First-principles data

PBE run on LaYAl2O6 (space group I-42m), +2.4% biaxial strain in the (001) plane finished: computed smallest direct gap = 3.917 eV
rev-vdW-DF2 run on In3GaAl2N6 (space group P3m1) finished: computed smallest direct gap = 0.376 eV
PBE0@PBE run on GaAlO3 (space group R3c), +1.5% biaxial strain in the (0001) plane finished: computed smallest direct gap = 6.120 eV; vs experiment: GaAlO3 (alloy, R-3c): band gap = 6.45 eV (film, XPS energy-loss onset)
PBE0 run on GaAlPSb (space group Pmm2), -1% biaxial strain in the (010) plane (remark: doubtful: the step to a band edge, which was taken from another method's bands, may not hold here) finished: computed smallest direct gap = 1.765 eV